First-principles data

At the DFT-r2SCAN level, Zr$_4$MoIn$_3$ [P4/mmm] shows an absorption of a small sphere in water (400 to 700 nm) of 11 μm²/μm³ and an absorption of a small sphere in water (700 to 1350 nm) of 4.3 μm²/μm³. At the DFT-r2SCAN level, V$_5$Ge$_3$B [P6$_3$/mcm] (remark: metallic, and in good metals electrons carry most of the heat) shows a bulk over shear modulus of 1.07, a longitudinal sound speed of 6.62 km/s, a transverse sound speed of 4.27 km/s, a mean sound speed of 4.68 km/s, a Debye temperature of 597 K and a minimum lattice thermal conductivity of 1.5 W/(m K). According to r2SCAN+rVV10, C$_8$H$_{14}$F$_3$PS [P$\bar{1}$] has a field gradient Vzz (P) of 4.78 ×10²¹ V/m², a field gradient's asymmetry (P) of 0.26, a field gradient Vzz (S) of 19.7 ×10²¹ V/m², a field gradient's asymmetry (S) of 0.07, a quadrupole coupling size (S) of 33.1 MHz and a highest NQR line (S) of 16.5 MHz. At the DFT-r2SCAN level, Y4IrSe3 [Cmmm] shows a volume of 24.6 Å³ per atom. According to r2SCAN+rVV10, Li$_4$InBr$_5$ [P3m1] has a hole mass (in the ab plane) of 2.5 m_e. According to r2SCAN+rVV10, C12H12Cu2N8 [P21/c] has a volume of 10.0 Å³ per atom. In the lab, it shows a volume of 10.61 Å³/atom (123 K, diffraction). According to DFT-r2SCAN, Rb3PdH5 [P4/mbm] has a mean Bader charge (Rb) of 0.80 e, a mean Bader charge (Pd) of -0.07 e and a mean Bader charge (H) of -0.46 e. According to DFT-r2SCAN, In3AlF6 [Immm] has an electrons per atom (filled shells, F 2p) of 5.6 and a band centre from the valence band top (filled shells, F 2p) of -4.31 eV. At the DFT-r2SCAN level, Zr$_3$Cu$_2$Zn$_4$ [Cccm] shows a net moment of 0.02 μB per atom. According to DFT-r2SCAN, BaZn$_2$(BO$_3$)$_2$ [P2$_1$2$_1$2$_1$] has an elastic constant (C44) of 34.6 GPa, an elastic constant (C55) of 24.9 GPa and an elastic constant (C66) of 23.2 GPa. According to DFT-r2SCAN, Ca$_4$P$_6$O$_{19}$ [P$\bar{1}$] has a bulk modulus of 69 GPa. According to DFT-r2SCAN, BaSr$_2$Au$_2$ [P4/mbm] has an absorption of a small sphere in water (400 to 700 nm) of 41 μm²/μm³ and an absorption of a small sphere in water (700 to 1350 nm) of 6.6 μm²/μm³. At the DFT-r2SCAN level, Pd$_3$Pt$_4$Al$_2$ [C2/m] shows an electrons per atom (filled shells, Pd 4d) of 9.3, a band centre from the Fermi level (filled shells, Pd 4d) of -2.99 eV, an electrons per atom (filled shells, Pt 5d) of 9.0, a band centre from the Fermi level (filled shells, Pt 5d) of -3.38 eV, an electrons per atom (filled shells, Al 3p) of 2.1 and a band centre from the Fermi level (filled shells, Al 3p) of -4.41 eV. At the DFT-r2SCAN level, CsTi5Se8 [C2/m] shows a states at the Fermi level per eV per atom of its element (Ti 3d) of 0.97 and a states at the Fermi level per eV per atom of its element (Se 4p) of 0.064. According to DFT-r2SCAN, Ni$_5$Pt$_2$Si$_3$ [Cmc2$_1$] has a states at the Fermi level of 0.51 per eV per atom. According to DFT-r2SCAN, HfTi$_2$Ga$_4$ [I4/mmm] has a permittivity at 633 nm (ε1) of 5.4 and a permittivity at 633 nm (ε2) of 21. According to DFT-HSE06, PbSnI$_4$ [C2/m] has a calculated least direct gap of 2.55 eV, a calculated band gap with spin-orbit coupling of 1.99 eV and a calculated least direct gap with spin-orbit coupling of 1.99 eV. According to DFT-r2SCAN, NdPdAs [P6$_3$/mmc] has a reflectance (450 nm) of 36 %, a reflectance (550 nm) of 48 %, a reflectance (633 nm) of 51 % and a reflectance (650 nm) of 50 %. According to r2SCAN+rVV10 shifted to the HSE06 gap, Tl2CeGeS4 [#10] has a calculated onset above band gap of 0.26 eV, an onset of direct absorption at 10 per μm of 1.75 eV, a direct absorption at 589 nm of 6.1 per μm and an efficiency of an ideal solar cell 0.5 μm thick by direct absorption of 24.4 %. According to r2SCAN+rVV10, C$_{18}$H$_{22}$N$_2$O$_4$ [P$\bar{1}$] has a hole mass (at 17° from the normal to the bc plane) of 14 m_e and a hole mass (at 16° from [11−1]) of 21 m_e. At the DFT-r2SCAN level, Cu$_2$TiGa [F$\bar{4}$3m] shows a states at the Fermi level per eV per atom of its element (Cu 3d) of 0.14, a states at the Fermi level per eV per atom of its element (Ti 3d) of 1.31, a states at the Fermi level per eV per atom of its element (Ga 4s) of 0.013 and a states at the Fermi level per eV per atom of its element (Ga 4p) of 0.30. At the DFT-r2SCAN level, Ca$_2$CoCuN [P4/mmm] shows a log moment slope with log volume of 1.46 and a hydrostatic bulk modulus of 72.2 GPa. At the r2SCAN+rVV10 shifted to the HSE06 gap level, Cs3Sb [P63/mmc] shows a calculated onset above band gap of 0.34 eV, an onset of direct absorption at 10 per μm of 1.45 eV, a direct absorption at 589 nm of 15 per μm and an efficiency of an ideal solar cell 0.5 μm thick by direct absorption of 14.2 %. At the DFT-r2SCAN level, YCoIrB$_2$ [I$\bar{4}$m2] shows an interband ε2 (0.5 eV) of 22, an interband ε2 (0.75 eV) of 19, an interband ε2 (1 eV) of 24, an interband ε2 (1.25 eV) of 19, an interband ε2 (1.5 eV) of 14 and an interband ε2 (2 eV) of 13.